Computed values

Ba2MgTe2I2 (I4/mmm) was studied in HSE06, where its theoretical bandgap equals 1.67 eV.

Within evGW@r2SCAN, MgZn5Te6 (P3m1) is found to have a theoretical bandgap of 2.83 eV.

Within HSE06, Ta4Nb3 (P6/mmm) is found to have a theoretical bandgap of 0.00 eV.

Within HSE06, ZrPt2 (I4/mmm) is found to have a theoretical bandgap of 0.00 eV.

BaSr2O3 (Immm) was studied in LDA, where its theoretical bandgap equals 2.22 eV.

Hf2SnS6 (C2/m) was studied in DD-r2SCANH, where its theoretical bandgap equals 1.82 eV.

Within DD-RSH-CAM, BaHN (I4mm) is found to have a theoretical bandgap of 3.48 eV.

Within HSE06, LiScC (F-43m) is found to have a theoretical bandgap of 1.73 eV.

In experiments on CdTe (F-43m), the band gap is 1.44 eV. cadmium telluride (CdTe) was studied in PBEsol, where its theoretical bandgap equals 0.65 eV.

Within HSE06, SnGe2O6 (Ima2) is found to have a theoretical bandgap of 4.17 eV.

Within HSE06, sodium hexafluorostannate (Na2SnF6) (P-31m) is found to have a theoretical bandgap of 7.72 eV.

Within LMBJ, BaPdO3 (P6_3mc) (+1.2% uniaxial strain along [11-20]) is found to have a theoretical bandgap of 2.85 eV.